Within r2SCAN, AuInTe2 (space group R3m) is found to have a cell volume per atom of 34.1 Å³/atom.
Within vdW-DF3-opt2, AlIn2PAs2 (space group Cm) is found to have a cell volume per atom of 25.8 Å³/atom.
Within GAM, AgCs5O2Te (space group P4/mmm) is found to have a cell volume per atom of 42.8 Å³/atom.
Within HSE06, Ga2Ca3Sr (space group P4mm) is found to have a cell volume per atom of 32.4 Å³/atom.
When Nb3Au2 (I4/mmm) is measured, the volume is 17.34 Å³/atom (diffraction). Nb3Au2 (space group I4/mmm) was studied in BLYP, where its cell volume per atom equals 18.8 Å³/atom.
Within rVV10, TaTiMoS6 (space group P3m1) is found to have a cell volume per atom of 19.3 Å³/atom.
Pd2Nb (space group Immm) was studied in rev-vdW-DF2, where its cell volume per atom equals 15.7 Å³/atom.
BiSbAlS4Br (space group Cm) was studied in MACE-MPA-0+D3(BJ) (machine-learned potential), where its cell volume per atom equals 23.3 Å³/atom.